First-principles data

According to r2SCANh, Ag4(SO4)Te (#198) has a formation energy from the elements of -0.8 eV/atom.
According to r2SCAN+rVV10, Sr3PBr3 (#214) has a mean atomic volume of 34 A^3/atom.
According to r2SCAN, KZnSiO2(BO3) (#82) (spin-unpolarized) has a formation energy from the elements of -2.4 eV/atom.
According to r2SCAN, the rhodium thallium arsenide Rh2TlAs2 (#139) has a formation energy from the elements of -0.4 eV/atom.
At the HSE06 level, LiBaSr2CuSc2O5Te2 (#119) shows a calculated VBM–CBM gap of 3.0 eV.
According to r2SCAN+U+rVV10, Co3(HPO3)2(OH)2 (#166) has an exfoliation energy of 12.8 meV Å⁻².
At the r2SCAN level, Na15Ag(CN2)8 (Cm) shows a formation energy from the elements of -0.5 eV/atom.
According to r2SCAN, the nickel indium selenide Ni3In2Se (#166) has an incompressibility of 45 GPa.
According to r2SCAN+rVV10, the sodium titanium sulfide Na2TiS3 (#12) has a shear modulus G of 34 GPa and a Young's modulus E of 84 GPa.
At the HSE06 level, the aluminum vanadium nitride Al3VN4 (#194) shows a HSE06 bulk modulus of 302 GPa, a shear modulus calculated with the HSE06 hybrid functional of 260 GPa and a modulus of elasticity (HSE06) of 607 GPa.
According to r2SCAN, Pd3Pt3GeSb2 (#189) has a formation energy from the elements of -0.4 eV/atom.
At the r2SCAN level, KAl7Si2F30 (#148) (remark: with most of the surface rearranged) shows an elongation of the equilibrium crystal shape of 1, a flatness of the crystal's equilibrium form of 1.36 and an area-averaged γ of the equilibrium crystal shape (ECS) of 0.64 J/m^2.
At the r2SCAN level, a neutral S-site vacancy in Ca8As2S5 (#36) shows a net moment change per monovacancy (ΔM_vac) of 0.00 μ_B.
According to r2SCAN+rVV10, cesium peroxide (#71) has an incompressibility of 29 GPa.
At the HSE06 level, MgAl4B2O10 (P21/c) shows a calculated VBM–CBM gap of 8.1 eV.
At the DD-RSH-CAM level, wurtzite aluminum phosphide shows a calculated VBM–CBM gap of 2.9 eV. When AlP (cubic, F-43m) is measured, the band gap is 2.4 eV (298 K).
According to r2SCAN, lithium bifluoride (#166) has an incompressibility of 56 GPa.
At the r2SCAN+rVV10 level, Ga5B3P8 (#81) shows a mass density of 3.96 g/cc and a cohesive energy of the solid of 4.28 eV/atom.
At the r2SCAN level, the rubidium vanadium molybdenum oxide RbVMoO6 (#62) shows a mean atomic volume of 15 A^3/atom.
According to HSE06, Ba2Sr3O(O2)4 (#139) has a calculated lowest direct bandgap of 3.42 eV and a calculated E_g (with SOC) of 3.39 eV.
According to HSE06, barium stannate (#148) has a calculated lowest direct bandgap of 4.81 eV and a calculated E_g (with SOC) of 4.40 eV. When BaSnO3 (cubic perovskite, Pm-3m) is measured, the smallest direct gap is 3.57 eV (single crystal, 300 K, STEM-EELS) and the band gap is 2.95 eV (single crystal, optical transmission).
According to PBEsol, the (100) surface of yttrium bismuth oxide Y3BiO3 (#12) has a surface energy of 0.7 J/m^2.
At the r2SCAN level, Mg3B2O2 (#166) shows a calculated VBM–CBM gap of 0.0 eV.
According to r2SCAN+rVV10, the mercury beryllium sulfide HgBeS2 (#122) has a formation energy from the elements of -0.7 eV/atom.